Computed values

According to EAM (force field), Zr2Ni3Cu3 (R32, #155) has a volume per atom of 13.5 Å³/atom.
According to PBEsol, Cs2PbCl4 (C2/m) has a mean bond length between the Cs site and its 7 nearest neighbours of 3.501 Å.
According to optB88-vdW, SnBrI (Pnma, #62) (at the lattice parameters of SnClI) has a directional harmonic mean hole mass ⟨1/m_h*⟩⁻¹ of 0.485 m₀.
According to N12, AuCuGaAl (F-43m, #216) has a formation energy of -0.10 eV atom⁻¹.
At the PBEsol level, Ba2Tl2O5 (Ima2, #46) shows a reflectivity at 589 nm of 21.91 %, an index of refraction at 589 nm of 2.613, an extinction coefficient at 589 nm of 0.575, an index of refraction at 193 nm of 1.933 and an extinction coefficient at 193 nm of 0.924.
According to PBEsol, hexagonal iron germanide has a C13 of 86.61 GPa, a C33 of 275.9 GPa, a C44 of 77.06 GPa, a max. atomic spin moment m_s of 1.371 Bohr magnetons, a Hill-averaged Poisson ratio of 0.292 and a longitudinal sound velocity v_l (polycrystalline) of 6.001 km/s. When it is measured, the ordered moment is 1.5 μB (B35-type hexagonal kagome (CoSn type), single crystal, for Fe, neutron scattering).
According to PBEsol, CoGaGe (P4/nmm, #129) ((001)-plane biaxial strain: -1.2%) has a lattice constant a of 3.873 Å, a c-axis lattice parameter of 5.492 Å, a ρ of 8.115 g/cm³, an avg. NN distance r_NN of 2.443 Å, a shortest Ge–neighbor distance in the first coordination shell of 2.427 Å and a maximum distance from Ge to its first-shell neighbors of 3.016 Å.
According to r2SCAN+D3(BJ), SnMo2S5Te (P3m1, #156) has a volume per atom of 20.5 Å³/atom.